First-principles data

Within r2SCAN+rVV10, the 237Np Mössbauer spectrum of NpY3Rb3S8 (space group #166) is found to have a δ(Np) relative to NpAl2 of -4 mm/s.
IrSnSr2O6 (space group #14) was studied in DFT (r2SCAN), where its Ir-projected spin moment magnitude from a calculation with spin-orbit coupling equals 0.22 μB.
RuMn5V4 (space group #123) was studied in r2SCAN+SOC, where its Ru orbital moment for magnetization along the c axis equals 0.096 μB and its orbital contribution to the Ru magnetic moment with spins oriented along the a axis equals 0.045 μB.
ZnCd2O3 (space group #44) was studied in DFT (r2SCAN), where its phonon free energy at 298 K equals 8 meV atom⁻¹.
Within G₀W₀@HSE06, Cu3SbSe3 (space group Pnma) (on the r2SCAN structure) is found to have a calculated E_gap of 1.50 eV. In the lab, it shows an optical gap of 0.95 eV (roughly, from a Tauc plot for an indirect gap, at room temperature, by optical absorption, on a powder).
Within DFT (r2SCAN), IrMnKO6 (space group #149) is found to have a maximum magnon velocity of 3.9 km/s and a minimum spin-wave velocity of 0.65 km/s.
Within r2SCAN+rVV10, ReNCl4 (space group #79) is found to have a one-dimensional r.m.s. amplitude of vibration of rhenium atoms at 0 K of 0.035 Å, a one-dimensional r.m.s. amplitude of vibration of nitrogen atoms at 0 K of 0.063 Å and a one-dimensional r.m.s. amplitude of vibration of chlorine atoms at 0 K of 0.062 Å.
Within r2SCAN+U shifted to the HSE06 gap, CaFe3Si2O9H (space group #14) is found to have a linear absorption coefficient (direct transitions, 589 nm) of 2.5 per μm.